With WC, we obtain for Pb2NbZrO6 (space group No. 225) a mean density of states in a window of roughly ±0.2 eV centred on E_F of 0.395 states/eV per atom. Calculations on Li3AlAs2Mo2O14 (space group No. 2) (+2.4% uniaxial strain along [001], other dimensions held) with AM05 yield a theoretical energy band gap of 2.65 eV. With PBE, we obtain for AuAlAsI (space group No. 160) a hole effective mass (harmonic mean over directions) of 0.243 mₑ. Calculations on Pt2Mo-type MoNi2 (space group Immm) with PBE yield a mean density of states in a window of roughly ±0.2 eV centred on E_F of 0.742 states/eV per atom and a mean Fermi velocity ⟨v_F⟩ of 3.734 10⁵ m/s. With PBE, we obtain for a sheet of HfNbSe4 (on the lattice of HfVSe4) a mean density of states in a window of roughly ±0.2 eV centred on E_F of 0.411 states/eV per atom. Calculations on NaMnH3 (space group No. 221) with PBEsol (remark: not the ground state) yield a total magnetic moment per atom of 0.00 Bohr magnetons per atom. Calculations on Ag3HBr2 (space group No. 164) with PBE yield a hole effective mass (harmonic mean over directions) of 0.251 mₑ. With r2SCAN, we obtain for Sn3Ge3Si2 (space group No. 156) (-0.5% biaxial strain in the (11-20) plane) a mean density of states in a window of roughly ±0.2 eV centred on E_F of 0.037 states/eV per atom. With PBEsol, we obtain for NaLiNb2O6 (space group R3) an ε_s of 40.4. Calculations on rubidium hydroxide (space group No. 11) with PBE yield a theoretical direct band gap of 3.034 eV. Calculations on Cu4CoPtNi2 (space group P4/mmm) with MACE-MPA-0 (machine-learned potential) yield a formation energy per atom of 0.04 eV/atom. Calculations on RuTaAg2 (space group No. 44) (at 3 GPa) with PBEsol yield a density ρ of 13.35 g/cm^3, an average nearest-neighbor distance of 2.735 angstrom and an average of the 10 shortest interatomic distances from the Ru site of 2.786 angstrom. With PBEsol, we obtain for cubic SrTiO3 (space group Pm-3m) (-3% biaxial strain in the (111) plane) (remark: without LO-TO splitting) a highest phonon wavenumber at q = 0 (without LO–TO splitting) of 609 1/cm. As measured, unstrained SrTiO3 (cubic perovskite, Pm-3m) has a highest zone-centre phonon of 546 cm⁻¹ (earlier experimental reports). Calculations on GaAl2BAs4 (space group No. 8) (+1.6% uniaxial strain along [100]) with r2SCAN yield a unit-cell parameter a of 14.53 angstrom, a length of lattice vector b of 3.832 angstrom, a unit cell dimension c of 6.710 angstrom, a density ρ of 4.366 g/cm^3, an average nearest-neighbor distance of 2.288 angstrom and a minimum first-shell coordination distance d_min of As of 2.164 angstrom. Calculations on MnFe2CoNi8 (space group No. 12) (+2% uniaxial strain along [100], other dimensions held) with RPBE yield a mean density of states in a window of roughly ±0.4 eV centred on E_F of 0.831 states/eV per atom, a spin polarisation in the vicinity of the Fermi level of -45.79 % and a highest spin magnetic moment among all atomic sites of 3.204 μB. Calculations on tetragonal lead(II) tungstate with PBE0@PBE yield a theoretical energy band gap of 5.20 eV. When it is measured, the optical gap is 4.3 eV (exciton peak from polarized reflectivity).